Computed values

[LAK] FePtNi2 (P-6m2, No. 187), uniaxial [1-100] strain of +2.4%: total magnetic moment per atom = 1.18 μB per atom
[AM05] NiPt (Pm-3m, No. 221): heat of formation = 0.02 eV/atom [expt.: NiPt (P4/mmm): formation enthalpy = -19 kJ/mol, or -0.096 eV/atom (298 K, calorimetry)]
[GGA-PBEsol] BaSrZrTiO6 (P42/mmc): highest phonon frequency at q = 0 for the cell used in the calculation = 811.0 1/cm, energy relative to the ordered F-43m structure = -1.952 meV per atom
[SevenNet-0 (machine-learned potential)] scandium phosphide (ScP) (Fm-3m, No. 225), lattice fixed to that of ScAs (remark: without LO-TO splitting): highest Γ-point phonon frequency = 206 1/cm
[HSE] HgZnSiTe4 (I-4, No. 82): calculated bandgap = 1.77 eV
[PET-MAD-S 1.6 (machine-learned potential)] TaIrSi2 (Pmn21, No. 31): K0 = 213 GPa
[PBE+U] Na4MnAuO5 (Cmcm, No. 63): V/N = 13.6 Å^3/atom
[revPBE] Ti4O5 (I4/m), at 6 GPa: calculated bandgap = 0.00 eV